Simulation summary

We ran HSE06 on AgAuRb2Se2 [C2/m, No. 12] and found that its calculated direct gap Eg,dir is 2.524 eV and its harmonic average of the effective mass of holes over crystal directions is 0.670 m_e.
We ran HSE03 on AlBN2 [Pm, No. 6] (at a pressure of 2.5 GPa) and found that its calculated direct gap Eg,dir is 4.321 eV.
When copper aluminum ditelluride [R3m, No. 160] is calculated with MVS, the calculated direct gap Eg,dir is 0.529 eV. In the lab, CuAlTe2 (I-42d) shows a band gap of 2.06 eV.
We ran r2SCAN on HgS3Zn2 [P63mc, No. 186] and found that its calculated direct gap Eg,dir is 1.146 eV.
We ran B3PW91 on B4PAsSb2 [Pmm2] and found that its calculated direct gap Eg,dir is 1.431 eV.
When tantalum pentoxide [Cmmm, No. 65] is calculated with r²SCAN+rVV10, the calculated direct gap Eg,dir is 3.324 eV. As measured, Ta2O5 (Amm2) has a band gap of 4.0 eV (powder, diffuse reflectance).
When LuBi2O4Cl [P4/mmm] (on the lattice of SmBi2O4Cl) is calculated with PBEsol, the calculated direct gap Eg,dir is 1.418 eV.
When calcium indate [Cmcm, No. 63] (+1.5% biaxial (100) strain at constant perpendicular cell length) is calculated with BLYP, the calculated direct gap Eg,dir is 1.191 eV. When unstrained CaIn2O4 (orthorhombic, Pnma) is measured, the band gap is 3.88 eV (powder, diffuse reflectance).
When O8P2SrZr [C2/m, No. 12] is calculated with PBE0+SOC, the calculated direct gap Eg,dir is 6.742 eV.
We ran LDA on Y2Sc2AlN5 [Immm] and found that its calculated direct gap Eg,dir is 0.580 eV.
When InN4Sc3 [Cmmm, No. 65] ((001) in-plane biaxial strain of +1.5%) is calculated with DSH, the calculated direct gap Eg,dir is 2.009 eV.
When BeCd2S4Zn [R3m, No. 160] (+2.4% strain applied along the [11-20] axis) is calculated with r2SCAN, the calculated direct gap Eg,dir is 1.998 eV.
When silver gallium selenide [P42/m, No. 84] (lattice parameters set to AuGaSe2 values) is calculated with HSE06, the calculated direct gap Eg,dir is 3.586 eV. When unstrained AgGaSe2 (I-42d) is measured, the band gap is 1.79 eV (single crystal, 80 K, optical absorption edge).
We ran B3LYP on Cd3S4Zn [P-43m, No. 215] (at a pressure of 1.5 GPa) and found that its calculated direct gap Eg,dir is 2.694 eV.
We ran DD-r²SCANH on BrCl4IRb2Se [I4mm, No. 107] (+1.5% shear deformation between [100] and [001]) and found that its calculated direct gap Eg,dir is 3.556 eV.
When Br5ClInLi2Rb [P1, No. 1] (at a pressure of 2 GPa) is calculated with PBEsol, the calculated direct gap Eg,dir is 3.024 eV.